First-principles data

Formula & Space group & Case & Functional & Remark & Result & lab value \\
\hline
TaRu$_2$Al & P4/mmm, tetragonal & - & MACE-MPA-0 (machine-learned potential) & - & K$_0$ 268 GPa & - \\
defect chalcopyrite cadmium thiogallate & I-4, tetragonal & external pressure of 6 GPa & TASK & - & directionally averaged hole effective mass (harmonic mean) 0.451 mₑ & CdGa2S4 (I-4) at ambient pressure: hole mass 0.59 m_e (single crystal, 10 K, analysis of measured exciton spectra) \\
NbSiC$_2$ & P-4m2, tetragonal & - & r²SCAN & - & V/N 12.4 Å^3/atom & - \\
rhombohedral BTO & R3m, rhombohedral & +1.5% equibiaxial strain in (0001) & GGA-PBEsol & without LO-TO splitting & top zone-centre optical mode 514 cm⁻¹ & unstrained BaTiO3 (R3m): highest zone-centre phonon 522 cm⁻¹ (single crystal, Raman scattering) \\
TiTaWAl$_5$ & P4/mmm, tetragonal & - & r2SCAN+SOC & - & computed VBM–CBM gap 0.00 eV & - \\
Pt$_2$CuAl & P3m1, trigonal & - & GGA-PBEsol & - & K$_0$ 205 GPa & - \\
NbW3 & Pm-3m & - & GGA-PBE & - & heat of formation 0.49 eV/atom & - \\
orthorhombic osmium diboride & Pmmn, orthorhombic & +1.2% equibiaxial strain in (010) & GGA-PBEsol & - & ρ(300 K) 25.7 micro-ohm cm & unstrained OsB2 (orthorhombic, Pmmn): resistivity 36 μΩ cm (ceramic, 300 K, four-probe ac resistivity) \\
copper (Cu) & - & - & GGA-PBEsol & - & Debye temperature from elastic constants 377.8 K & Debye temperature 310 K (fcc, 298 K) \\
gallium(III) arsenide (GaAs) & - & +4.5% equibiaxial strain in (001) & GFN1-xTB (tight binding) & - & strain energy 21.98 meV per atom; average in-plane normal stress (+ tensile, − compressive) 3.091 GPa & - \\
Na$_4$HI$_3$ & Pm-3m, cubic & - & MS2 & - & heat of formation -1.05 eV/atom & - \\
rock-salt strontia & Fm-3m, cubic & - & GW (G0W0 from PBE) & - & computed minimum vertical band gap 5.010 eV & smallest direct gap 5.79 eV (at X, at an unstated temperature, by optical measurements, on a single crystal) \\